First-principles data

| Compound | Symmetry | System | observed | Method | Remark | Result |
|---|---|---|---|---|---|---|
| CMgPbSe | R3m, no. 160 | - | - | PBEsol | - | lattice constant a 3.913 Å; lattice constant c 20.49 Å; density 5.913 g/cm³; mean distance to the nearest neighbour 2.318 Å; shortest distance between two atoms 2.126 Å |
| akimotoite (MgO3Si) | R-3, no. 148 | Sn substituting for Mg, site fraction 1/14 | - | LDA | - | lattice constant a 4.731 Å; lattice constant c 13.59 Å; mean distance from the doped site to its 6 nearest neighbours 2.313 Å; change in volume per atom 2.557 % |
| ordered Hf0.75Zr0.25Se1.25Te0.75 | Pm, no. 6 | - | - | PBE+D3(BJ) | - | lattice constant a 6.543 Å; lattice constant b 3.780 Å; lattice constant c 12.64 Å |
| ordered InGa0.5Al0.5O3 | R3, no. 146 | Hg substituting for Al, site fraction 1/4 | - | PBE | - | lattice constant a 5.338 Å; lattice constant c 14.15 Å; mean distance from the doped site to its 6 nearest neighbours 2.306 Å; change in volume per atom 5.450 % |
| ordered Ga0.8Al0.2P | Imm2, no. 44 | - | - | PBE | - | lattice constant a 3.895 Å; lattice constant b 19.47 Å; lattice constant c 5.505 Å |
| Al4Sr | - | film, in (100) orientation,, approximately 11 Å thick | - | PBEsol | - | lattice constant a 4.411 Å; lattice constant b 11.21 Å; mean distance to the nearest neighbour 2.782 Å; height between the outermost atoms 9.086 Å |
| HgLi4Rh2Si | R3m, no. 160 | Ga substituting for Si, site fraction 1/4 | - | LDA | - | lattice constant a 4.179 Å; lattice constant c 20.86 Å; mean distance from the doped site to its 8 nearest neighbours 2.543 Å; change in volume per atom 0.859 % |
| Heusler Co2MnSi | Fm-3m | - | a = 5.654 Å (L2_1 Heusler) | PBEsol | - | lattice constant a 5.560 Å |
| Ga3N8Nb3 | Pm, no. 6 | - | - | PBE | - | lattice constant a 8.177 Å; lattice constant b 3.343 Å; lattice constant c 8.232 Å |
| LuAu2In | Fm-3m | Zn substituting for Au, 1 in 16 | - | r2SCAN | - | lattice constant a 6.855 Å; mean distance from the doped site to its 8 nearest neighbours 2.980 Å; change in volume per atom -0.331 % |
| gamma-Ge3N4 | - | Sb substituting for Ge (4-fold site), site fraction 1/12 | - | PBE | - | lattice constant a 8.424 Å; mean distance from the doped site to its 4 nearest neighbours 2.078 Å; change in volume per atom 4.113 % |
| inverse spinel Cd2O4Sn | Imma, no. 74 | - | - | PBEsol | - | lattice constant a 6.417 Å; lattice constant b 6.488 Å; lattice constant c 9.458 Å; density 6.875 g/cm³; mean distance to the nearest neighbour 2.120 Å; mean distance from Sn to its 6 nearest neighbours 2.109 Å |
| BiGeSb3Te7 | P3m1, no. 156 | - | - | rev-vdW-DF2 | - | lattice constant a 4.329 Å; lattice constant c 23.58 Å |
| Co2Mn2N | Cmmm, no. 65 | O substituting for N, site fraction 1/5 | - | PBEsol | - | lattice constant a 5.676 Å; lattice constant b 6.376 Å; lattice constant c 2.761 Å; mean distance from the doped site to its 6 nearest neighbours 1.952 Å; change in volume per atom 0.794 % |
| Co2Nb | Fd-3m, no. 227 | Ti substituting for Nb, site fraction 1/8 | - | PBEsol | - | lattice constant a 6.626 Å; mean distance from the doped site to its 16 nearest neighbours 2.766 Å; change in volume per atom -0.518 % |
| BiSbSeTe2 | - | Cd substituting for Bi in a sheet, site fraction 1/4 | - | PBEsol | - | lattice constant a 4.194 Å; lattice constant b 7.263 Å; height between the outermost atoms 7.063 Å; mean distance from the doped site to its 6 nearest neighbours 2.944 Å; change in area per atom -0.881 % |
| ordered Ga0.5Al0.5N | R3m, no. 160 | Mg substituting for Al, site fraction 1/7 | - | PBEsol | - | lattice constant a 3.155 Å; lattice constant c 15.44 Å; mean distance from the doped site to its 4 nearest neighbours 2.052 Å; change in volume per atom 1.578 % |
| CaBi2O4 | Imma | Ge substituting for Bi (4-fold site), 1 in 8 | - | r2SCAN | - | lattice constant a 6.639 Å; lattice constant b 7.150 Å; lattice constant c 9.677 Å; mean distance from the doped site to its 4 nearest neighbours 1.802 Å; change in volume per atom -3.769 % |
| MgCd3S4 | Amm2 | - | - | PBE | - | lattice constant a 4.148 Å; lattice constant b 8.287 Å; lattice constant c 11.70 Å |
| ordered Mg0.5Zn0.5O | Cm, no. 8 | Al substituting for Zn (site 2 of 3), site fraction 1/9 | - | PBEsol | - | lattice constant a 11.73 Å; lattice constant b 3.266 Å; lattice constant c 7.665 Å; mean distance from the doped site to its 4 nearest neighbours 1.807 Å; change in volume per atom 0.116 % |
| O8TiV3 | Immm, no. 71 | - | - | PBE | - | lattice constant a 5.747 Å; lattice constant b 6.486 Å; lattice constant c 6.523 Å; density 4.490 g/cm³; mean distance to the nearest neighbour 1.923 Å; shortest distance between two atoms 1.914 Å |
| MnN2O6 | Pa-3 | - | a = 7.527 Å (diffraction) | PBEsol | - | lattice constant a 7.642 Å |
| AgKO | I4/mmm, no. 139 | - | a = 9.925, c = 5.458 Å (diffraction) | PBEsol | - | lattice constant a 9.755 Å; lattice constant c 5.441 Å |
| ordered W0.5Mo0.5S2 | P-6m2, no. 187 | (0001) biaxial strain, ε∥ = -3% | - | PBE+D3(BJ) | - | lattice constant a 3.056 Å; lattice constant c 12.22 Å |
| ordered Mg0.6Zn0.4O | R-3m, no. 166 | - | - | PBE | - | lattice constant a 3.031 Å; lattice constant c 37.09 Å |
| LiPdPt6 | P4/mmm, no. 123 | Ga substituting for Li, site fraction 1/4 | - | PBE | - | lattice constant a 3.924 Å; lattice constant c 7.848 Å; mean distance from the doped site to its 12 nearest neighbours 2.762 Å; change in volume per atom 0.644 % |
| Ga2MoO6 | P4_2/mnm, no. 136 | Hg substituting for Ga, site fraction 1/8 | - | PBE | - | lattice constant a 4.674 Å; lattice constant c 9.107 Å; mean distance from the doped site to its 6 nearest neighbours 2.234 Å; change in volume per atom 3.218 % |
| CGe2Si2Sn | P3m1, no. 156 | Ga substituting for Sn (4-fold site), 25% Ga doping | - | PBE | - | lattice constant a 3.757 Å; lattice constant c 19.19 Å; mean distance from the doped site to its nearest neighbour 2.007 Å; change in volume per atom -2.713 % |
| NbS2Se2Sn | P3m1, no. 156 | Sb substituting for Nb, site fraction 1/4 | - | rev-vdW-DF2 | - | lattice constant a 3.692 Å; lattice constant c 12.01 Å; mean distance from the doped site to its 6 nearest neighbours 2.712 Å; change in volume per atom 3.858 % |
| As2FeNa2Zn | P-4m2, no. 115 | - | - | PBEsol | not the ground state | lattice constant a 3.975 Å; lattice constant c 7.151 Å |
| InSb3Se3S3 | - | sheet | - | PBEsol | - | lattice constant a 3.905 Å; lattice constant b 6.830 Å; mean distance to the nearest neighbour 2.690 Å; height between the outermost atoms 6.514 Å; mean distance from S to its 3 nearest neighbours 2.714 Å |
| As2Cd | I4_122, no. 98 | In substituting for Cd, site fraction 1/8 | - | r2SCAN | - | lattice constant a 8.049 Å; lattice constant c 4.772 Å; mean distance from the doped site to its 4 nearest neighbours 2.780 Å; change in volume per atom 1.231 % |